r2SCANh gives Sr2Sn3O8 in P63mc a formation energy from the elements of -2.21 eV/atom.
r2SCAN+U gives monoclinic MoY2O6 a formation energy from the elements of -3.18 eV/atom.
HSE06+D3 gives Sb16Se21S3 in P-1 a formation energy from the elements of -0.28 eV/atom.
r2SCANh predicts that Ga14MgN16Po in I4/mmm, tetragonal (no spin) has a formation energy from the elements of -0.08 eV/atom.
r²SCAN gives ReNb2Hf in Immm, orthorhombic a formation energy from the elements of -0.24 eV/atom.
r²SCAN predicts that Pd16O in I-43m, cubic has a formation energy from the elements of 0.04 eV/atom.
r2SCAN+rVV10 gives Bi16Al31MoSb16 in C2, monoclinic a formation energy from the elements of -0.05 eV/atom.
r2SCAN+rVV10 predicts that CdSb2 in P-3m1, trigonal has a formation energy from the elements of 0.05 eV/atom.
r²SCAN predicts that orthorhombic-I hafnium dioxide in Pbca, orthorhombic has a formation energy from the elements of -3.79 eV/atom. In the lab, HfO2 (phase not stated) shows a formation enthalpy of -1118 kJ/mol.
r2SCANh predicts that BaCu4S4 in I4/m has a formation energy from the elements of -0.76 eV/atom.
r²SCAN predicts that Ga3Co4Ge in R3, rhombohedral has a formation energy from the elements of -0.11 eV/atom.
r2SCAN+rVV10 gives CuYBaS3 in Cmcm, orthorhombic a formation energy from the elements of -2.01 eV/atom.
r²SCAN predicts that Ga2GeO5 in Pnma, orthorhombic has a formation energy from the elements of -1.95 eV/atom.
r2SCAN+rVV10 gives olivine-type Mn2SiS4 a formation energy from the elements of -0.98 eV/atom.
r²SCAN gives AuKTe in P6_3/mmc, hexagonal a formation energy from the elements of -0.77 eV/atom.
r2SCAN+U+rVV10 predicts that Y5Mo2O12 in C2 has a formation energy from the elements of -3.35 eV/atom.
HSE06 gives BiLaO3 in R3c, rhombohedral a formation energy from the elements of -2.29 eV/atom.
r2SCAN+rVV10 predicts that Zr2BiO2 in P-3m1, trigonal has a formation energy from the elements of -2.24 eV/atom.
r²SCAN gives CuGeAsSe in R3m, rhombohedral a formation energy from the elements of -0.19 eV/atom.
r²SCAN predicts that MgP2 in Pna21 has a formation energy from the elements of -0.48 eV/atom.
r²SCAN predicts that TaHfN2 in P4/mmm, tetragonal has a formation energy from the elements of -1.42 eV/atom.
r2SCANh predicts that BeZn15Ba8O24 in Fmm2, orthorhombic has a formation energy from the elements of -2.08 eV/atom.
r2SCAN+rVV10 gives AlNaPo2 in Ibam, orthorhombic (no spin) a formation energy from the elements of -0.58 eV/atom.
r2SCAN+rVV10 gives arsenic(II) sulfide in Pbcn, orthorhombic a formation energy from the elements of -0.14 eV/atom. In experiments on As4S4 (P21/c), the formation enthalpy is -138.1 kJ/mol (298.15 K, derived from fluorine bomb calorimetry).
HSE06 predicts that ordered YGa1.5Al1.5B4O12 in P1, triclinic has a formation energy from the elements of -2.72 eV/atom.
r2SCAN+rVV10 predicts that InAuTe2 in I-42m, tetragonal has a formation energy from the elements of -0.28 eV/atom.
PBEsol gives Sc3Al in P63/mmc a formation energy from the elements of -0.28 eV/atom.
r²SCAN predicts that Pb2TeO5 in C2/c, monoclinic has a formation energy from the elements of -1.27 eV/atom.
r²SCAN predicts that TiSi17N24 in Pm, monoclinic has a formation energy from the elements of -1.28 eV/atom.
HSE06+D3 gives In12Y11PrS36 in Pm, monoclinic a formation energy from the elements of -1.48 eV/atom.
vdW-DF3-opt2 gives AsTeS2 in P1, triclinic a formation energy from the elements of -0.03 eV/atom.
r²SCAN predicts that Cu4Pd3Mn in Im-3m, cubic has a formation energy from the elements of -0.15 eV/atom.